First-principles data

Formula; Space group; System; Method; Result; observed
gadolinium aluminum garnet (Al5Gd3O12); -; -; HSE06 hybrid DFT; computed least direct gap 5.99 eV; optical gap 5.87 eV (garnet, UV/vis absorption)
Pd8Te; I4/mmm, tetragonal; -; r2SCAN meta-GGA; "width of the hyperbolic range of photon energy 0.00 eV; chroma C* 6; lightness L* 86; redness a* 0.00; yellowness b* 6; least plasma energy over polarisations 4.23 eV"; -
AlIn3P4; I-42m, tetragonal; gap: HSE06, wavelength: 589, thickness: 500; r2SCAN with independent particles and HSE06's gap; "spread of the onset of absorption between polarisations 0.06 eV; absorption coefficient at 589 nm 0.00 per μm; limiting solar efficiency of a film 500 nm thick 17.7 %; electronic permittivity by independent particles 8.44"; -
PdTe; P42/mmc; -; r2SCAN meta-GGA; "density 7.12 g/cm³; energy above competing phases 83 meV/atom; cohesive energy 3.48 eV/atom; states at Fermi level 0.14 per eV per atom"; "PdTe (P63/mmc): cohesive energy 626 kJ/mol (heats of formation); PdTe (kotulskite, nickeline type, P63/mmc): density 9.18 g/cm³"
Ca5Ni2Sb; I4/mcm, tetragonal; -; r2SCAN meta-GGA; formation energy -0.41 eV/atom; -
Cd2InLiSe4; Cm, monoclinic; -; r2SCAN meta-GGA; volume 27.6 Å³/atom; -
Pb2S4Zr; Pbam, orthorhombic; -; r2SCAN with the gap of HSE06, with independent particles; "film's extinction coefficient k at 532 nm 0.12; film's refractive index n at 532 nm 3.50"; -
NaY2Te3; Immm; -; r2SCAN+rVV10; volume 29.7 Å³/atom; -
C4Hf5N; C2/m, monoclinic; -; r2SCAN meta-GGA; bulk modulus 253 GPa; -
MnO5V2; Cmcm, orthorhombic; temperature: 300; Boltzmann equation in PET-OMat, on a structure that the potential relaxed and DFT didn't; "mean width of the phonons, as a share of their frequency, at 300 K by the Boltzmann equation in a learned potential 3.77 %; share of the lattice thermal conductivity that is tunnelling between modes at 300 K by the Boltzmann equation in a learned potential 11.78 %; share of the heat-carrying phonons' scattering that is by four-phonon collisions at 300 K by the Boltzmann equation in a learned potential 20.0 %; free path beyond which half of the heat is carried at 300 K by the Boltzmann equation in a learned potential 8.2 nm"; -
AsNaO4Zn; P63, hexagonal; -; r2SCANh; "computed least direct gap 4.68 eV; computed band gap with spin-orbit coupling 4.68 eV; density 3.97 g/cm³; energy above competing phases -34 meV/atom"; -
γ-Ca2O4Si; -; -; r2SCAN+rVV10; formation energy -3.37 eV/atom; formation enthalpy -2316.2 kJ/mol, or -3.4294 eV/atom (olivine, 298.15 K)
FeLiO6Si2 pyroxene; C2/c, monoclinic; -; r2SCAN+U; "shear modulus 66 GPa; Young's modulus 167 GPa"; -
Rh2NiSn; Fm-3m; (331) surface; r2SCAN meta-GGA; surface energy 1.79 J/m2; -
Ge2MgSb2; Cmcm, orthorhombic; -; r2SCAN+rVV10; "density 5.58 g/cm³; energy above competing phases 192 meV/atom; cohesive energy 3.08 eV/atom; states at Fermi level 0.21 per eV per atom"; -
Ag2In4Sc; P4/mmm, tetragonal; -; r2SCAN meta-GGA; "ratio of the second-greatest to the greatest of the three principal plasma energies 1; share of sunlight that a flat surface absorbs 37 %; transmittance of daylight through a film 10 nm thick 19 %; plasmonic quality −ε1/ε2 at 633 nm 0.23; reflectance at 633 nm 62 %; contrast of the reflectance between polarisations at 633 nm 0 points"; -
Ag3Mg; I4/mmm, tetragonal; -; r2SCAN meta-GGA; volume 17.4 Å³/atom; Ag3Mg (Pm-3m): volume 17.34 Å³/atom (diffraction)
N3PSi; P21, monoclinic; -; r2SCAN meta-GGA; bulk modulus 148 GPa; -
Cu3Ge4K2O14Si; P-1, triclinic; -; r2SCAN+U; "computed least direct gap 2.22 eV; computed band gap with spin-orbit coupling 2.22 eV"; -
Cu2Se3Te; Cc, monoclinic; -; r2SCAN+rVV10; "density 5.98 g/cm³; energy above competing phases 61 meV/atom; cohesive energy 3.22 eV/atom"; -
In6PdSr (102) surface; P4/mmm, tetragonal; -; r2SCAN+rVV10; surface energy 0.76 J/m2; -
GdTl3; Pm-3m, cubic; -; r2SCAN meta-GGA; formation energy -0.30 eV/atom; formation enthalpy -35.22 kcal/mol (AuCu3 type, 298 K, DTA)
In5KS8; Cm, monoclinic; -; r2SCAN+rVV10, without spin-orbit coupling, at 300 K; "density-of-states mass of the electrons 0.20 mₑ; density-of-states mass of the holes 3.17 mₑ"; -
Co3O6Pt; P2/m, monoclinic; -; r2SCAN meta-GGA; computed least direct gap 0.69 eV; -